Computed values

Crystal & Space group & Case & Functional & Remark & Result & experiment \\
\hline
FeSc4V3O16 & P-4m2 & element: O, face: (1 0 0) & r2SCAN+U & - & surface oxygen vacancy formation energy -0.30 eV & - \\
Ti2TaO6 & P4_2/mnm & (110) surface plane & DFT-r2SCAN & - & vacuum work function 4.53 eV & - \\
GeAs4Se8 & F-43m & - & r2SCAN+rVV10 & - & ΔEf -0.13 eV/atom & - \\
Ga2SiO5 & Pnnm & - & DFT-HSE06 & - & magnetization M 0.00 μB/atom & - \\
YbAl2GeTe5 & R3m & - & r2SCAN+D4 & - & ΔEf -0.66 eV/atom & - \\
NbCoGe & F-43m & - & DFT-r2SCAN & - & V/N 15.2 Å^3/atom & - \\
Cu2AuO4 & C2/c & (010) surface & r2SCAN+U+rVV10 & - & surface energy 1.34 J/m^2 & - \\
V6Rh28Cd7Zn18Si & Cm & - & DFT-r2SCAN & - & V/N 14.2 Å^3/atom & - \\
BaBiMn3AlO7 & P31c & - & r2SCAN+U & - & V/N 14.6 Å^3/atom & - \\
Mg27Cd8SiTe36 & P-4m2 & (111) surface plane & DFT-r2SCAN & perhaps lowered by a distortion & surface energy 0.45 J/m^2 & - \\
NaCaReO5 & P4/nmm & - & DFT-r2SCAN & - & V/N 15.9 Å^3/atom & - \\
Rh5Bi8 & P-1 & - & r2SCAN+rVV10 & - & bulk modulus K 73 GPa & - \\
Cs3Sc8Zr4O8N8 & R-3m & - & r2SCAN+rVV10 & - & ΔEf -2.65 eV/atom & - \\
2H-barium nickelate & - & element: Ni & PBEsol+U+V & - & average linear-response Hubbard U 9.61 eV; metal–ligand Hubbard ⟨V⟩ (LR) 1.27 eV; PBEsol+U+V d-orbital weight at the VBM 1 % & - \\
Zr4GeN2 & Cmcm & - & DFT-r2SCAN & - & surface energy γ of the lowest-energy face in its most stable termination at the nitrogen-rich limit 1.51 J/m^2; work function of the most stable termination of the lowest-energy surface in the N-rich limit 3.52 eV & - \\
Ta2FeOsAl2 & Cmcm & - & DFT-r2SCAN & - & magnetization M 0.00 μB/atom & - \\
Nd2NI3 & C2/m & - & vdW-DF-cx & - & V/N 31.9 Å^3/atom & - \\
K2Li2TiO4 & P2_1/c & (001) surface plane & DFT-r2SCAN & - & surface energy 0.40 J/m^2 & - \\
La5CSb3 & P6_3/mcm & (10-10) surface plane & DFT-r2SCAN & - & surface energy 0.76 J/m^2 & - \\
Mg4InGa7Te16 & P-4 & - & derived from HSE06, and from the study of doping limits (r2SCAN, against HSE06's band edges) & - & energy difference between the n-type and p-type doping limits 0.76 eV & - \\
CsSc5Hf2Se6S6 & C2/m & - & r2SCAN+rVV10 & - & magnetization M 0.00 μB/atom & - \\
PdO2 (palladium dioxide) & Pa-3 & - & DFT-r2SCAN & - & ΔEf -0.38 eV/atom & - \\
V9Mn8Fe2 & R-3m & (11-20) surface plane & DFT-r2SCAN & - & surface energy 2.34 J/m^2 & - \\
Tl3Ga5O12 & Ia-3d & - & DFT-r2SCAN & - & bulk modulus K 146 GPa & - \\
LaEu2 & R-3m & - & r2SCAN+rVV10 & - & volumetric mass density 6.20 g/cc; E_hull (compound itself excluded from the hull) -2 meV atom⁻¹; cohesive energy per atom 3.01 eV/atom; DOS at EF 1.40 per eV per atom & - \\
Ti2TcO6 & P42/mnm & (110) surface, on: cation & r2SCAN+U & with the H2O split & E_ads(H2O) on a metal or metalloid ion -1.84 eV; CO adsorption energy minus H2O adsorption energy on a metal/metalloid cation 0.49 eV & - \\
PbBi2S4 & R-3m & - & r2SCAN+rVV10 & - & V/N 26.2 Å^3/atom & PbBi2S4 (Pnma): volume = 25.03 Å³/atom (diffraction) \\
NdScNi & Pnma & (101) surface plane, nonmagnetic calculation & r2SCAN+rVV10 & - & vacuum work function 2.92 eV & - \\
Ni6Cu3Ga2Si & Immm & - & DFT-r2SCAN & - & bulk modulus K 197 GPa & - \\
Hf4AsN4Te & Pmma & - & DFT-r2SCAN & - & bulk modulus K 156 GPa & - \\
LuCuO2 & P6_3/mmc & - & DFT-r2SCAN & - & clamped-ion permittivity ε∞ computed with the r2SCAN functional 4.80 & - \\
MgGeP2 (magnesium germanium phosphide) & Pna2_1 & - & DFT-r2SCAN & - & magnetization M 0.00 μB/atom & - \\